Computed values

Q: What does GGA-PBE give for ordered Cd0.2Mg0.8S0.2Te0.8 [Imm2, no. 44]?
A: The volume is 32.2 Å³/atom.

Q: What does r²SCAN give for ordered ZnS0.75Se0.25 [Pm, no. 6]?
A: The volume is 20.3 Å³/atom.

Q: What does GGA-PBE give for LaLiO2 [P3m1, no. 156]?
A: The volume is 16.9 Å³/atom.

Task: estimate the PET-MAD-S 1.6 (machine-learned potential) result for Sn2SiGe3 [P3m1] (+1% biaxial strain in the (0001) plane).
Answer: volume 26.7 Å³/atom

Q: What does GGA-PBE give for ordered CuS0.6Se0.4 [R3m, no. 160]?
A: The volume is 18.9 Å³/atom.

Task: estimate the GGA-PBEsol result for baddeleyite TiO2 (+0.8% equibiaxial strain in (001)).
Answer: volume 9.7 Å³/atom
In the lab, unstrained TiO2 (P21/c) shows a volume of 8.68 Å³/atom (diffraction).

Q: What does PET-OMAD-S+D3(BJ) (machine-learned potential) give for ordered Zn0.5Cd0.5S0.5Se0.5 [Pm, no. 6] (+2% axial strain in the [010] direction)?
A: The volume is 22.9 Å³/atom.

Q: What does PBE+D2 give for MoSTe [R3m, no. 160]?
A: The volume is 21.2 Å³/atom.

Q: What does PET-OMat-S (machine-learned potential) give for Cd3Hg3Zn2Se8 [Cmm2]?
A: The volume is 28.5 Å³/atom.

Q: What does GGA-PBE give for Ge2Bi2Te5 [Cm] (-2% biaxial strain in the (100) plane)?
A: The volume is 32.7 Å³/atom.

Task: estimate the GGA-PBE result for TiMoN2 [P-6] (+2% uniaxial strain along [11-20]).
Answer: volume 10.7 Å³/atom

Q: What does GGA-PBEsol give for FePt3Ni2 [P2/m, no. 10] (-1.6% equibiaxial strain in (001))?
A: The volume is 12.8 Å³/atom.

Task: estimate the GGA-PBE result for Sb4PO4Cl [C2/m, no. 12].
Answer: volume 18.0 Å³/atom

Task: estimate the MACE-MPA-0 (machine-learned potential) result for Al4AsPSe3 [P-6m2, no. 187].
Answer: volume 22.7 Å³/atom

Q: What does GGA-PBEsol give for Ag (9 GPa)?
A: The volume is 15.6 Å³/atom.
When Ag (Fm-3m) at ambient pressure is measured, the volume is 17.05 Å³/atom (293 K, diffraction).

Task: estimate the PET-MAD-S 1.6+D3(BJ) (machine-learned potential) result for wurtzite ZnSe [P6_3mc, no. 186].
Answer: volume 22.4 Å³/atom
Measurements on ZnSe (P63mc) find a volume of 22.39 Å³/atom (diffraction).

Task: estimate the EAM (force field) result for NiAl3 [R-3m, no. 166] (remark: doubtful: it relaxed to a cell whose proportions differ from the given one's by over 8%).
Answer: volume 15.3 Å³/atom

Q: What does RPBE give for PbMgSSe [R3m, no. 160] (2 GPa)?
A: The volume is 28.5 Å³/atom.

Task: estimate the GGA-PBEsol result for ordered Zr0.25Ti0.75Si [Pmm2, no. 25].
Answer: volume 15.2 Å³/atom

Task: estimate the GGA-PBEsol result for SnFeGe [Ima2] (spins alternating (100) planes).
Answer: volume 15.7 Å³/atom

Q: What does GGA-PBEsol give for LaFeNi4 [P-6m2, no. 187] (+2.25% equibiaxial strain in (0001))?
A: The volume is 14.4 Å³/atom.

Task: estimate the PET-OMAD-S (machine-learned potential) result for M-YTaO4.
Answer: volume 12.1 Å³/atom
Experiment gives YTaO4 (P2/c) a volume of 12.25 Å³/atom (diffraction).

Task: estimate the MACE-MPA-0 (machine-learned potential) result for ordered Mg0.5Zn0.5O [C2/m, no. 12] (-3.6% axial strain in the [100] direction).
Answer: volume 9.8 Å³/atom

Q: What does LDA give for Mo3ReS8 [Imm2, no. 44] (+1.2% axial strain in the [100] direction)?
A: The volume is 16.8 Å³/atom.